{"compound": "CoGeO3", "space_group": "R-3, No. 148", "method": "r²SCAN+U", "cell volume per atom [Å³/atom]": 9.9, "experiment": "CoGeO3 (C2/c): volume 11.11 Å³/atom (diffraction)"}
{"compound": "CaLa12Ni6", "space_group": "Im-3, No. 204", "method": "DFT (r2SCAN)", "cell volume per atom [Å³/atom]": 29.6}
{"compound": "Eu3Mg5Ge5", "space_group": "Pnma", "method": "DFT (r2SCAN)", "cell volume per atom [Å³/atom]": 22.8}
{"compound": "Mo(SO4)2", "space_group": "P-1, No. 2", "method": "r²SCAN+U+rVV10", "cell volume per atom [Å³/atom]": 12.9}
{"compound": "CuHgPaTe3", "space_group": "P2_1/m, No. 11", "method": "r²SCAN+rVV10", "cell volume per atom [Å³/atom]": 32.2}
{"compound": "KLiLaTe4", "space_group": "P4/nmm, No. 129", "method": "r²SCAN+rVV10", "cell volume per atom [Å³/atom]": 31.1}
{"compound": "NbW4Mo", "space_group": "C2/m, No. 12", "method": "DFT (r2SCAN)", "cell volume per atom [Å³/atom]": 16.1}
{"compound": "Sr2Ca2Mg3", "space_group": "Cmmm", "method": "DFT (r2SCAN)", "cell volume per atom [Å³/atom]": 36.9}
{"compound": "Mg2Al2S5", "space_group": "P-3m1, No. 164", "method": "r²SCAN+rVV10", "cell volume per atom [Å³/atom]": 19.9}
{"compound": "LaSnSe", "space_group": "P4/nmm, No. 129", "method": "r²SCAN+rVV10", "cell volume per atom [Å³/atom]": 28.2}
{"compound": "KBaAu3H6", "space_group": "R3, No. 146", "method": "DFT (r2SCAN)", "cell volume per atom [Å³/atom]": 22.4}
{"compound": "Ti2AuIn", "space_group": "Pmmn, No. 59", "method": "DFT (r2SCAN)", "cell volume per atom [Å³/atom]": 18.0}
{"compound": "Na2MgHfO4", "space_group": "P2/m, No. 10", "method": "DFT (r2SCAN)", "cell volume per atom [Å³/atom]": 11.5}
{"compound": "Ba3S4Br2", "space_group": "C2/c, No. 15", "method": "r²SCAN+rVV10", "cell volume per atom [Å³/atom]": 30.9}
{"compound": "Ca11ZnSb9", "space_group": "Iba2, No. 45", "method": "r²SCAN+rVV10", "cell volume per atom [Å³/atom]": 28.9}
{"compound": "ZrAg5", "space_group": "P4/mmm, No. 123", "method": "DFT (r2SCAN)", "cell volume per atom [Å³/atom]": 18.1}
{"compound": "ordered RbTe0.5Se0.5", "space_group": "Pnma, No. 62", "method": "r²SCAN+rVV10", "cell volume per atom [Å³/atom]": 37.4}
{"compound": "NaPb2InCl8", "space_group": "P2/m, No. 10", "method": "r²SCAN+rVV10", "cell volume per atom [Å³/atom]": 28.3}
{"compound": "Rb2Tm2ZrS6", "space_group": "C2/m, No. 12", "method": "r²SCAN+rVV10", "cell volume per atom [Å³/atom]": 27.3}
{"compound": "YBr4", "space_group": "C2/m, No. 12", "method": "r²SCAN+rVV10", "cell volume per atom [Å³/atom]": 40.0}
{"compound": "AgMn5I12", "space_group": "C2/m, No. 12", "method": "r²SCAN+U+rVV10", "cell volume per atom [Å³/atom]": 33.8}
{"compound": "Ta2NbW5", "space_group": "I4/mmm, No. 139", "method": "DFT (r2SCAN)", "cell volume per atom [Å³/atom]": 16.5}
{"compound": "Y2MgRu2", "space_group": "C2/c, No. 15", "method": "DFT (r2SCAN)", "cell volume per atom [Å³/atom]": 21.3}
{"compound": "NiP4", "space_group": "C2/m, No. 12", "method": "DFT (r2SCAN)", "cell volume per atom [Å³/atom]": 15.5}